Computed values

crystal	symmetry	system	functional	remark	result	measured
hcp Mg	-	-	SCAN	-	density of states within about 0.4 eV of the Fermi energy 0.358 states/eV per atom	-
AgHf₂	I4/mmm	scandium-for-hafnium substitution, Sc doping level: 25%	LAK	-	density of states within about 0.4 eV of the Fermi energy 0.583 states/eV per atom	-
AlCuPt₂	P4/mmm	neutral platinum vacancy, 32-atom supercell	DFT-PBE	-	density of states within about 0.4 eV of the Fermi energy 0.243 states/eV per atom	-
Rb	Im-3m	-	DFT-r2SCAN	-	density of states within about 0.4 eV of the Fermi energy 0.875 states/eV per atom	-
ThCr2Si2-type Ru₂BaAs₂	-	phosphorus-for-arsenic substitution, substitution level 1/10	DFT-PBEsol	-	density of states within about 0.4 eV of the Fermi energy 0.402 states/eV per atom	-
MnFePtNi9	Amm2	-	DFT (LDA)	-	density of states within about 0.4 eV of the Fermi energy 1.228 states/eV per atom; spin polarisation of the electronic states near the Fermi level -26.89 %; largest single-site spin moment (m_max) 2.919 Bohr magnetons	-
Be₂CaGe₂	Cmme	lead-for-germanium substitution (4-fold site), substitution level 1/12	DFT-PBE	-	density of states within about 0.4 eV of the Fermi energy 0.154 states/eV per atom	-
Nb₂TaN₃	P-62m	-	DFT-PBEsol	-	density of states within about 0.4 eV of the Fermi energy 0.100 states/eV per atom	-
VHfTa₂Ti₄Si₈	Cmmm	-	AM05	-	density of states within about 0.4 eV of the Fermi energy 0.586 states/eV per atom; excess enthalpy over a mechanical mixture of Pmmm Ti₂TaVSi₄ and Pmmm Ti₂TaHfSi₄ 7.910 meV/atom	-
InMnO3	P63/mmc	-	DFT-PBE	not the ground state	density of states within about 0.4 eV of the Fermi energy 0.168 states/eV per atom; spin polarisation of the electronic states near the Fermi level -3.14 %; largest single-site spin moment (m_max) 3.393 Bohr magnetons	InMnO3 (P63cm): ordered moment = 3.25 μB (for Mn, at 1.5 K, by neutron diffraction, on a powder)
AlCo₈NbTa₂	C2/m	-	DFT-PBEsol	-	density of states within about 0.4 eV of the Fermi energy 0.693 states/eV per atom; excess enthalpy over a mechanical mixture of C2/m Ta₃Co₈Al and C2/m Nb₃Co₈Al 0.653 meV/atom	-
TlLiGe	P6₃mc	-	DFT-PBE	-	density of states within about 0.4 eV of the Fermi energy 0.195 states/eV per atom	-
AlNbTiC	P-6m2	neutral carbon-on-aluminum antisite defect (next to 6 Al and 6 Ti), (0001)-oriented, in-plane biaxial strain of +0.5%, supercell size 32 atoms	DFT-PBEsol	-	density of states within about 0.4 eV of the Fermi energy 0.372 states/eV per atom	-
CoPtO₂	R-3m	-	DFT-r2SCAN	-	density of states within about 0.4 eV of the Fermi energy 0.195 states/eV per atom	-
Ga₅P₂N₂As	Cm	-	r²SCAN+D3(BJ)	-	density of states within about 0.4 eV of the Fermi energy 0.017 states/eV per atom	-
bct Sn(100)	I4/mmm	film 7.9 angstroms in thickness	DFT-PBE	doubtful	density of states within about 0.4 eV of the Fermi energy 0.702 states/eV per atom	-